First-principles data

- chalcopyrite AgGaS2 (No. 122), under biaxial strain of -0.8% in the (110) plane: hybrid DFT (HSE06) volume 22 A^3/atom; vs experiment: unstrained AgGaS2 (I-42d): volume = 21.15 Å³/atom (diffraction)
- cubic Co4SnU (No. 216), +1.5% uniaxial strain parallel to [111]: PET-OMat-S (machine-learned potential) volume 14 A^3/atom
- Mg2PbF6 (P-31m): DFT (PBEsol) volume 14 A^3/atom
- tetragonal Ba3PbS4 (No. 123): DFT (PBEsol) volume 30 A^3/atom